First-principles data

We ran PET-OMat-S (machine-learned potential) on rhombohedral V9 W4 (R-3m, #166) and found that its lowest q = 0 optical phonon frequency ν_opt (minus sign if imaginary) is 74.18 cm-1.
When orthorhombic Ca1 Mg1 O6 Sn2 (Pmn21, #31) is calculated with DFT (r2SCAN), the volume per atom is 11.7 Å^3/atom.
When trigonal Co6 Ge3 Ni2 Si1 (P3m1, #156) is calculated with PET-OMat-S (machine-learned potential), the incompressibility is 190 GPa.
When tetragonal Ge1 Pt2 Pu2 (P4/mbm, #127) is calculated with DFT (LDA) (remark: not the ground state), the volume per atom is 19.9 Å^3/atom.
When Ga2SbBi (P-4m2) is calculated with rSCAN (remark: doubtful: it includes the strain energy of another functional's geometry), the heat of formation is -0.14 eV per atom.
We ran HSE06+D3(BJ) on 1T-titanium(IV) telluride (-2% biaxial strain in the (11-20) plane) and found that its average DOS within approximately ±0.2 eV of the Fermi level is 0.306 states/eV per atom, its mean Fermi velocity ⟨vF⟩ is 5.688 10⁵ m/s, its E_strain is 6.517 meV/atom and its average in-plane normal stress (+ tensile, − compressive) is -2.337 GPa.
We ran rev-vdW-DF2 on trigonal Nb1 Se2 Te2 W1 (P3m1, #156) (+0.5% biaxial strain in the (0001) plane) (remark: doubtful: the average over energy may be far from the value at the Fermi level itself, and can even change the other way) and found that its average DOS within approximately ±0.4 eV of the Fermi level is 0.487 states/eV per atom.
We ran SevenNet-l3i5 (machine-learned potential) on tetragonal HfGeO4 (hafnium germanate) (P-4m2, #115) (remark: without LO-TO splitting) and found that its ω_max(Γ) is 726 cm-1.
We ran r2SCAN+rVV10 on I-Cu2WS4 (I-42m) and found that its volume per atom is 21.0 Å^3/atom.
When trigonal C4 Mo1 Si1 Zr2 (P3m1, #156) is calculated with PBEsol+SOC, the average DOS within approximately ±0.2 eV of the Fermi level is 0.397 states/eV per atom.
When Ce2AsCl2I (P4mm) (+3% uniaxial strain along [001]) is calculated with DFT (LDA), the average DOS within approximately ±0.2 eV of the Fermi level is 3.747 states/eV per atom, the near-EF spin polarization is 96.72 % and the largest single-site spin moment (m_max) is 0.997 Bohr magnetons.
When RuCoSi4 (R-3m) (at 10 GPa) is calculated with DFT (r2SCAN), the average DOS within approximately ±0.4 eV of the Fermi level is 0.346 states/eV per atom.
When tetragonal Hg1 Pb1 Te3 Zn1 (I4mm, #107) (at 1 GPa) is calculated with DFT-PBEsol, the average DOS within approximately ±0.2 eV of the Fermi level is 0.466 states/eV per atom.
When monoclinic O7 Si2 V1 Zr1 (C2, #5) (spins alternating (010) planes) is calculated with DFT-PBEsol, the computed energy band gap is 0.81 eV.
When CdSc4Ir2 (R-3m) is calculated with DFT (r2SCAN), the incompressibility is 115 GPa.
When Sn3InN (Pm-3m) is calculated with PET-OMAD-S (machine-learned potential), the longitudinal wave velocity of the polycrystalline aggregate is 3.065 km s⁻¹, the S-wave velocity of the polycrystalline material is 0.685 km s⁻¹ and the Debye temperature from elastic constants is 83.30 K.
We ran rev-vdW-DF2 on trigonal S2 Se2 V1 Zr1 (P-3m1, #164) (at 1 GPa) and found that its volume per atom is 20.6 Å^3/atom.
We ran DFT (LDA) on Cd2Zn2S3Se (P3m1) and found that its volume per atom is 21.8 Å^3/atom.
When tetragonal Hf1 Rh1 (P4/mmm, #123) (on the lattice of TiRh) is calculated with vdW-DF3-opt2, the average DOS within approximately ±0.2 eV of the Fermi level is 0.834 states/eV per atom and the mean Fermi velocity ⟨vF⟩ is 5.251 10⁵ m/s.
When orthorhombic Br1 I1 Sn1 (Pnma, #62) (+1% biaxial strain in the (001) plane) is calculated with r2SCAN+rVV10, the hole effective mass mh* harmonically averaged over directions is 0.590 m_0, the E_strain is 0.578 meV/atom and the average in-plane normal stress (+ tensile, − compressive) is 0.272 GPa.
When LiOsCl6 (R-3m) (at 1 GPa) is calculated with PBEsol+SOC (remark: doubtful: the cells may be in different spin or electronic states, so their differences needn't come from the stated change), the net magnetic moment μ is 0.34 μ_B/atom.
We ran SevenNet-l3i5+D3(BJ) (machine-learned potential) on Na2H4InO4F (P4/nmm) and found that its lowest q = 0 optical phonon frequency ν_opt (minus sign if imaginary) is -32.42 cm-1.
We ran SevenNet-0 (machine-learned potential) on orthorhombic O1 Si1 Ti3 (Cmcm, #63) and found that its volume per atom is 13.0 Å^3/atom.
When Pd6MnNiS8 (P2/m) (+1% uniaxial strain along [100], other dimensions held) is calculated with DFT (r2SCAN), the mean nearest-neighbour distance is 2.312 angstrom, the distance from nickel to the closest atom in its first coordination shell is 2.211 angstrom and the distance from nickel to the furthest atom in its first coordination sphere is 2.211 angstrom.
We ran DFT (r2SCAN) on MnFe3Si4 (R3) (+1.6% biaxial strain in the (0001) plane) and found that its net magnetic moment μ is 0.65 μ_B/atom.
When full-Heusler HfNi2Sn is calculated with N12, the volume per atom is 14.9 Å^3/atom. Measurements on it find a volume of 15.19 Å³/atom (diffraction).
We ran DFT (r2SCAN) on monoclinic O2 S2 Sn1 Sr2 (C2/m, #12) and found that its Voigt–Reuss–Hill shear modulus is 32.40 GPa, its VRH Young's modulus is 83.60 GPa, its ν (Hill average) is 0.290, its longitudinal wave velocity of the polycrystalline aggregate is 4.870 km s⁻¹ and its S-wave velocity of the polycrystalline material is 2.648 km s⁻¹.
We ran MACE-MPA-0 (machine-learned potential) on rhombohedral La3 Sb8 Y5 (R-3m, #166) and found that its heat of formation is -1.20 eV per atom.
We ran DFT-PBEsol on tetragonal Pd7 V1 (I4/mmm, #139) and found that its a is 3.869 angstrom, its lattice parameter c is 15.25 angstrom, its ρ is 11.58 g cm⁻³ and its mean nearest-neighbour distance is 2.678 angstrom.
We ran hybrid DFT (HSE06) on monoclinic Al1 Bi1 O3 (P21/m, #11) and found that its computed energy band gap is 3.90 eV.
When SrLi2SiTe4 (P-421m) is calculated with TASK (remark: doubtful), the average DOS within approximately ±0.4 eV of the Fermi level is 0.362 states/eV per atom.
When orthorhombic As1 P1 Sn1 Zn1 (I212121, #24) (+1.2% uniaxial strain along [100]) is calculated with PET-MAD-S 1.6+D3(BJ) (machine-learned potential), the volume per atom is 23.6 Å^3/atom.